* epsilon-InSe, two-dimensional structure, 1 layer: r2SCAN+rVV10 E_vac − E_CBM 4.3 eV; vs experiment: InSe (layered, R3m): electron affinity 4.45 eV (few layers)